La₂B₃C (Imm2) / DFT-PBEsol / bulk modulus K: 151 GPa
K₂GeBr₄ (C2/m), +1% biaxial strain in the (001) plane / DFT-HSE06 / computed direct band gap: 3.347 eV
Co₆Zn₃SiGe₂ (Cmmm) / PBEsol+DMFT / largest screened d-shell local moment in the paramagnetic phase: 0.180 μ_B / max. instantaneous d moment: 1.332 μ_B / quasiparticle mass renormalisation: 1.451
LiHg₂AlSe₄ (I-4), +1% biaxial strain in the (110) plane / PET-MAD-S 1.6+D3(BJ) (machine-learned potential) / V/N: 26 Å3/atom
V₆N (P-31m) / DFT-r2SCAN / density: 6.127 g/cm³ / ⟨dNN⟩: 1.967 Å / unit cell dimension a: 4.654 Å / unit cell dimension c: 4.619 Å / V-site bond distance averaged over the first neighbor shell: 1.967 Å
SrMgAg₂Si₂ (P-3m1) / DFT-r2SCAN / formation energy from the elements: -0.2 eV/atom
CdAlPSe (R3m) / DFT-PBEsol / C13: 43.41 GPa / C33: 132.3 GPa / C44: 24.36 GPa / Poisson's ratio from the Hill-averaged bulk and shear moduli: 0.315 / polycrystalline longitudinal sound velocity: 4.911 km s⁻¹ / polycrystalline shear wave velocity: 2.550 km s⁻¹
Ag2N2C2SO (Pm) / rVV10 / conduction-band effective mass: 0.76 m0
Ta6MoW3 (Amm2) / DFT-r2SCAN / V/N: 17 Å3/atom
ScFeO₃ (Amm2) / AM05 (remark: not the ground state) / net magnetic moment μ: 0.9 Bohr magnetons per atom
Mg₂PdNi (P4/mmm) / PET-OMat-S (machine-learned potential) (remark: without LO-TO splitting) / maximum zone-center phonon frequency (no LO-TO splitting): 314 cm^-1
SrCO₃ (R3m), -2.25% biaxial strain in the (11-20) plane, other dimensions held / DFT-HSE06 / computed direct band gap: 6.582 eV / E_strained − E_unstrained: 6.656 meV per atom / mean in-plane stress σ∥ (positive = tensile): -3.295 GPa
Zr₂VIn₃ (R-3m) / DFT-PBEsol / density of states within about 0.2 eV of the Fermi energy: 0.806 states/eV per atom / electron spin polarization in an energy window around EF: -3.03 % / VRH shear modulus G: 67.68 GPa / Young's modulus E in the Hill approximation: 169.0 GPa / C11: 191.3 GPa / C12: 68.34 GPa
Sr₂CrNbO₆ (C2/m), +3% uniaxial strain along [010] / DFT-PBEsol (remark: not the ground state) / computed bandgap: 0.4 eV; vs experiment: unstrained Sr2CrNbO6 (Fm-3m): band gap 2.36 eV (diffuse reflectance)
AgPt₂Zn₂Ga₂ (R-3m) / PET-MAD-S 1.6 (machine-learned potential) / formation energy from the elements: -0.4 eV/atom
Ni2Al (P-62m) / DFT-PBEsol / formation energy from the elements: -0.4 eV/atom
ordered Zr₀.₅Ti₀.₅Au₄ (P4/m) / PET-OMAD-S (machine-learned potential) / formation energy from the elements: -0.4 eV/atom
orthorhombic BaSi₂ (Pnma), +1.6% biaxial strain in the (010) plane / DFT-PBEsol (remark: doubtful) / εs: 20
full-Heusler TiCo₂Ge, +2% biaxial strain in the (110) plane, other dimensions held / mTASK (remark: doubtful) / density of states within about 0.2 eV of the Fermi energy: 0.171 states/eV per atom / average electron speed at the Fermi level: 4.967 10⁵ m/s / electron spin polarization in an energy window around EF: 98.42 % / maximum spin magnetic moment on a single atom: 1.379 μ_B
Hf₄AlN₂Te (P-6m2) / DFT-HSE06 (remark: doubtful: it includes the strain energy of another functional's geometry) / formation energy from the elements: -1.0 eV/atom
Pt₄Ni₆LiAu (I4/mmm), on the lattice of Pt4Pd6LiAu / HSE12s / net magnetic moment μ: 0.6 Bohr magnetons per atom
BaY₂S₂Se₂ (Cccm) / AM05 / conduction-band effective mass: 0.67 m0
VCu3 (Pm-3m), on the lattice of VIr3 / LDA (VWN) / net magnetic moment μ: 0.8 Bohr magnetons per atom
ordered W₀.₃₇₅Mo₀.₆₂₅ (Im-3m) / r2SCAN+SOC / density of states within about 0.2 eV of the Fermi energy: 0.494 states/eV per atom